- Sc5Ir4Pd (P4/mmm): MACE-MPA-0 (machine-learned potential) polycrystalline shear modulus in the Voigt-Reuss-Hill approximation 58.37 GPa, E_VRH 154.8 GPa, second-order elastic constant C11 215.2 GPa, second-order elastic constant C12 115.8 GPa, second-order elastic constant C13 123.1 GPa, second-order elastic constant C33 183.8 GPa
- CaAl2As2 (R-3m): PET-OMat-S (machine-learned potential) second-order elastic constant C44 37.41 GPa, VRH Poisson's ratio 0.218, aggregate compressional wave velocity VP 5.675 km s⁻¹, S-wave velocity of the polycrystalline material 3.409 km s⁻¹, Debye temperature derived from elastic moduli 390.9 K
- NbPt2Se6 (C2/m): rev-vdW-DF2 formation energy from the elements -0.4 eV atom⁻¹
- Lu2S2Te (Immm): DFT-LDA computed direct band gap 1.823 eV
- CuAu-ordered CuInS2 (P-4m2), +1.6% biaxial strain in the (001) plane: r2SCAN meta-GGA photon energy at which the absorption coefficient reaches 10 μm⁻¹ 1.850 eV, reflectance at 589 nm 25.09 %, refractive index n (λ = 589 nm) 2.795, optical extinction coefficient at a wavelength of 589 nm 0.724, refractive index n (λ = 193 nm) 2.032, optical extinction coefficient at a wavelength of 193 nm 1.909 [measured: unstrained CuInS2 (chalcopyrite, I-42d): refractive index = 2.6]
- In2Te3 (Fddd): DFT (PBEsol) atomic volume 31 A^3/atom [measured: In2Te3 (F-43m): volume = 35.18 Å³/atom (diffraction)]
- K2AuCuSe2 (C2/m), on the lattice of Rb2AuCuSe2: HSE06 hybrid DFT computed band gap 2.3 eV
- Ti3Pt2NiSi3 (Cc): DFT (PBEsol) formation energy from the elements -0.9 eV atom⁻¹
- Pt2Co4Pd (R3m): EAM (force field) second-order elastic constant C44 60.83 GPa, VRH Poisson's ratio 0.357, aggregate compressional wave velocity VP 4.642 km s⁻¹, S-wave velocity of the polycrystalline material 2.191 km s⁻¹, Debye temperature derived from elastic moduli 312.7 K
- Ru3Cu (Pmm2): r2SCAN meta-GGA formation energy from the elements 0.2 eV atom⁻¹
- Pb4CdTe5 (C2/m): HSE06 hybrid DFT shortest Cd nearest-neighbour distance 3.076 Å, first-shell Cd bond distance (max.) 3.130 Å
- Mg2ZnHgSSe3 (Pm): HSE06 hybrid DFT atomic volume 25 A^3/atom